We ran HSE06 on Ba2LaO6Ru (P-1) (at 4 GPa) (remark: not the ground state) and found that its largest spin moment on one atom is 1.867 μB. Measurements on Ba2LaO6Ru (P-1) at ambient pressure find an ordered moment of 1.96 μB (powder, for Ru, neutron diffraction).

We ran r²SCAN on stannite Cu2MnSnS4 (I-42m) (+1% biaxial strain in the (110) plane) and found that its largest spin moment on one atom is 4.319 μB, its energy relative to the unstrained cell is 1.542 meV/atom and its mean in-plane stress, positive in tension is 1.224 GPa. When Cu2MnSnS4 (I-42m) is measured, the ordered moment is 4.28 μB (for Mn, at 2 K, by neutron diffraction, on a single crystal).